We ran GGA-PBE on Pb4As [I4/mmm] and found that its atomic volume is 29.8 Å³/atom.
We ran r²SCAN on Pd3Cu3Sb2 [R-3m] (at 4 GPa) and found that its atomic volume is 15.1 Å³/atom.
We ran GGA-PBE on Mg2Hg4S5Se [P3m1] and found that its atomic volume is 26.3 Å³/atom.
We ran GGA-PBE on SiGe [Pmma] and found that its atomic volume is 22.1 Å³/atom.
When WReSSe3 [P3m1] is calculated with LDA, the atomic volume is 18.7 Å³/atom.
We ran PET-OMat-S (machine-learned potential) on baddeleyite (ZrO2) (-1% biaxial strain in the (001) plane) and found that its atomic volume is 11.9 Å³/atom. In experiments on unstrained ZrO2 (P21/c), the volume is 11.73 Å³/atom (298 K, diffraction).
When B6NP2As3 [P3m1] is calculated with r²SCAN, the atomic volume is 11.8 Å³/atom.
When Na2GeO3 [Cmc21] (at 15 GPa) is calculated with LDA, the atomic volume is 11.1 Å³/atom. Experiment gives Na2GeO3 (Cmc21) at ambient pressure a volume of 13.83 Å³/atom (diffraction).
When ordered Mg0.4Zn0.6S [R3m] (+1.5% biaxial strain in the (0001) plane) is calculated with GGA-PBEsol, the atomic volume is 20.9 Å³/atom.
When Co2Pt2PdNi [C2/m] (at 1.5 GPa) is calculated with SevenNet-0 (machine-learned potential), the atomic volume is 13.4 Å³/atom.
We ran LDA on TiTaNbC3 [I4mm] (+1.6% biaxial strain in the (001) plane) and found that its atomic volume is 10.8 Å³/atom.
We ran SevenNet-0 (machine-learned potential) on ZrSe2 [Pbcn] and found that its atomic volume is 26.2 Å³/atom.
We ran PET-OMat-S (machine-learned potential) on In2GaAlO6 [P-6m2] (-0.75% biaxial strain in the (0001) plane) and found that its atomic volume is 11.5 Å³/atom.
We ran r2SCAN+D3(BJ) on c-BP and found that its atomic volume is 11.5 Å³/atom. In the lab, it shows a volume of 11.77 Å³/atom (diffraction).
When HfPd [Pm-3m] is calculated with PET-OMat-S (machine-learned potential), the atomic volume is 18.3 Å³/atom.
We ran PET-OMat-S+D3(BJ) (machine-learned potential) on Cu2ZnSnSe4 [I-42m] (-1.2% biaxial strain in the (001) plane) and found that its atomic volume is 22.7 Å³/atom. Experiment gives unstrained Cu2ZnSnSe4 (I-42m) a volume of 22.93 Å³/atom (diffraction).
When Ti9Co4NiGe8 [Immm] is calculated with GGA-PBE, the atomic volume is 14.8 Å³/atom.
We ran GGA-PBE on TiW2NbO8 [Pmmm] (+3% uniaxial strain along [010]) and found that its atomic volume is 11.6 Å³/atom.
We ran LDA on rock-salt VC (at 3 GPa) and found that its atomic volume is 8.5 Å³/atom. As measured, VC (Fm-3m) at ambient pressure has a volume of 9.14 Å³/atom (diffraction).
We ran GGA-PBEsol on BiCu3S3 [R-3] (-1.6% biaxial strain in the (0001) plane) and found that its atomic volume is 17.7 Å³/atom. As measured, unstrained BiCu3S3 (P212121) has a volume of 19.26 Å³/atom (diffraction).
We ran GGA-PBEsol on GeSi4C4Sn [P3m1] and found that its atomic volume is 13.1 Å³/atom.
When CaMgTi2O6 [Imm2] is calculated with GGA-PBEsol, the atomic volume is 10.6 Å³/atom.
We ran PET-MAD-S 1.6 (machine-learned potential) on Hf2ZrTiO8 [Cmm2] (-2% uniaxial strain along [100]) and found that its atomic volume is 11.9 Å³/atom.
When Sn5Si3 [P1] (-0.8% biaxial strain in the (001) plane) is calculated with LDA, the atomic volume is 24.7 Å³/atom.